{"compound": "MnS2 (manganese disulfide)", "space_group": "P21/m", "method": "r²SCAN+rVV10", "V/N [Å³ per atom]": 18.5, "expt.": "MnS2 (Pa-3): volume 18.76 Å³/atom (diffraction)"}
{"compound": "PtAu2", "space_group": "I4/mmm", "method": "DFT-r2SCAN", "V/N [Å³ per atom]": 16.7}
{"compound": "SrTiRhP2", "space_group": "I-4m2", "method": "DFT-r2SCAN", "V/N [Å³ per atom]": 19.4}
{"compound": "Rh4Zn3In", "space_group": "R-3m", "method": "DFT-r2SCAN", "V/N [Å³ per atom]": 14.1}
{"compound": "Ni2NbGa", "space_group": "P63/mmc", "method": "DFT-r2SCAN", "V/N [Å³ per atom]": 13.4}
{"compound": "Pb2CuBr5", "space_group": "C2/c", "method": "r²SCAN+rVV10", "V/N [Å³ per atom]": 36.6}
{"compound": "Gd2Mg3Ni2", "space_group": "Cmmm", "method": "DFT-r2SCAN", "V/N [Å³ per atom]": 21.8}
{"compound": "LiPdF4", "space_group": "P21/c", "method": "DFT-r2SCAN", "V/N [Å³ per atom]": 11.6}
{"compound": "BSF", "space_group": "P21/m", "method": "r²SCAN+rVV10", "V/N [Å³ per atom]": 14.9}
{"compound": "Ti2TaO6", "space_group": "C2/m", "method": "r²SCAN+U", "V/N [Å³ per atom]": 10.7}
{"compound": "SrMg3Ir", "space_group": "Pm-3m", "method": "DFT-r2SCAN", "V/N [Å³ per atom]": 25.9}
{"compound": "ScZr2Ir", "space_group": "Immm", "method": "DFT-r2SCAN", "V/N [Å³ per atom]": 20.4}